Compound	Symmetry	Case	Theory	Remark	Result	lab value
hexagonal TiB2	-	-	WC	-	density of states N(E) averaged over approximately EF ± 0.2 eV 0.125 states/eV per atom	-
rock-salt ScP	-	-	MACE-MPA-0 (machine-learned potential)	-	volume 18.7 A^3/atom	volume = 18.74 Å³/atom (diffraction)
Al3Cu	Pm-3m, cubic	-	DFT-LDA	doubtful	mixing enthalpy (reference states: Cu and Al, both in space group Fm-3m) -34.73 meV/atom	-
ZrMoC	I41md, tetragonal	with the lattice vectors of TiMoC	DFT (PBEsol)	-	c-axis resistivity scaling figure of merit (ρ0λ) 26.36 10⁻¹⁶ Ω m²	-